Calculated properties

When Ta₆IrRh (Pm3̄, no. 200) is calculated with r²SCAN, the mass density is 16.84 g/cc, the avg. NN distance r_NN is 2.646 Å, the mean separation ⟨d⟩ between iridium and its 12 closest neighbors is 2.875 Å and the mean separation ⟨d⟩ between rhodium and its 12 closest neighbors is 2.876 Å.
We ran r²SCAN on a neutral H interstitial in SrMg3Ag2 (P6/mmm) (36-atom cell, from the pure elements) and found that its formation energy E_f is -0.44 eV.
When S substituting for Te in Y₆ZnTe₂ (P6̄2m, no. 189) (1 in 6) is calculated with r2SCAN+SOC, the electronic DOS in a window of about ±0.4 eV centered on the Fermi energy is 1.150 states/eV per atom.
When a two-dimensional (2D) nanosheet of KOsOBr₄ is calculated with HSE (remark: doubtful: this k-mesh is coarse for a metal), the E_vac − E_F is 6.76 eV.
When HfSnS₂ (R3̄m, no. 166) is calculated with r²SCAN, the electronic DOS in a window of about ±0.4 eV centered on the Fermi energy is 0.421 states/eV per atom.
When a neutral Se vacancy defect (site 3 of 5) in MgZn₅SSe₅ (Pm, no. 6) (24-atom cell) is calculated with r²SCAN, the computed maximum bandgap in the neighbourhood of the Fermi energy is 1.585 eV and the computed energy gap between occupied and unoccupied states is 1.585 eV.
We ran vdW-DF2 on the (100) surface of Zn2GaPN4 (I-4) (6.7 Å film) (remark: doubtful: it includes the strain energy of another functional's geometry) and found that its E_surf is 2.67 J/m2.
When P substituting for Sn (next to 3 Ge and 1 Si) in Sn2Ge7Si7 (Pm) (1 in 4) is calculated with rMS-RPBEl (remark: doubtful: it includes the strain energy of another functional's geometry), the ΔE_sub is 0.16 eV.
When Ga2Al10As7PSb4 (Cm) is calculated with GGA-PBEsol, the mean separation ⟨d⟩ between arsenic and its 4 closest neighbors is 2.491 Å and the mean separation ⟨d⟩ between phosphorus and its 4 closest neighbors is 2.431 Å.
We ran DFT-LDA on Co substituting for Pt (site 2 of 3) in ZrTi4Pt3Si8 (Pm) (1 in 6) and found that its electronic DOS in a window of about ±0.4 eV centered on the Fermi energy is 0.585 states/eV per atom.
We ran GGA-PBEsol on a neutral Al-on-Ni antisite defect in FeCoNiAl (F4̄3m, no. 216) (32-atom cell) and found that its electronic DOS in a window of about ±0.4 eV centered on the Fermi energy is 0.929 states/eV per atom, its spin polarization around the Fermi energy is -55.37 %, its cell spin magnetic moment is 32.91 μB and its maximum site-projected spin moment is 2.695 μB.
When ordered Ba₀.₈Ca₀.₂F₂(100) surface (I4/m, no. 87) (9.5 Å film) is calculated with HISS+SOC, the computed band gap E_g is 6.33 eV.
We ran optB88-vdW on neutral interstitial H in Ta₁₃W₃ (Amm2, no. 38) (32-atom cell, W-rich) (remark: doubtful: it includes the strain energy of another functional's geometry) and found that its formation energy E_f is -0.39 eV.
When Sc₄RhNi₂ (R3̄m, no. 166) is calculated with SevenNet-l3i5 (machine-learned potential), the Hill shear modulus is 20.83 GPa, the Hill Young's modulus E_H is 58.09 GPa, the c11 is 118.2 GPa, the c12 is 85.20 GPa, the c13 is 78.12 GPa and the c33 is 107.2 GPa.
When HoAu₂ (I4/mmm, no. 139) is calculated with r²SCAN, the maximum site-projected spin moment is 3.879 μB. Measurements on HoAu2 (I4/mmm) find an ordered moment of 6.4 μB (for Ho, neutron powder diffraction).
We ran GGA-PBEsol on RhCo₄Ga₅(110) surface (P4/mmm, no. 123) (8.2 Å film) and found that its magnetic moment per atom is 0.01 μB/atom.
When ZrAg₂(100) surface (I4/mmm, no. 139) (5.3 Å film) is calculated with HSE, the computed band gap E_g is 0.00 eV.
When Hf₂Nb₃TiC₆(100) surface (C2/m, no. 12) (9.5 Å film) is calculated with rev-vdW-DF2, the E_vac − E_F is 3.90 eV.
We ran PET-OMat-S (machine-learned potential) on Y₆GaTe₅ (C2/m, no. 12) and found that its V/N is 29.1 Å³ per atom.
When spinel Ni₂GeO₄ is calculated with rSCAN, the maximum site-projected spin moment is 1.654 μB. Experimentally, it has an ordered moment of 2.2 μB (cubic, for Ni, 4.2 K).
When Li₃BiO₄ (I4̄3m, no. 217) is calculated with r²SCAN, the CBM effective mass is 0.49 m0.
When S substituting for I (2-fold site) in KYIn2I6 (R3) (1 in 18) is calculated with r2SCAN0, the computed energy gap between occupied and unoccupied states is 1.944 eV, the cell spin magnetic moment is 1 μB and the maximum site-projected spin moment is 0.339 μB.
When a (010)-oriented slab of SrSn₂Se₃ (about 11 Å thick (on the ordered crystal's own axes), with S for the outermost Se) is calculated with HSE, the electron affinity χ is 3.11 eV.
We ran M06-SX on Ca substituting for Na in NaLi₂CrO₄ (I4̄2m, no. 121) (1 in 4) (remark: doubtful) and found that its computed maximum bandgap in the neighbourhood of the Fermi energy is 1.125 eV.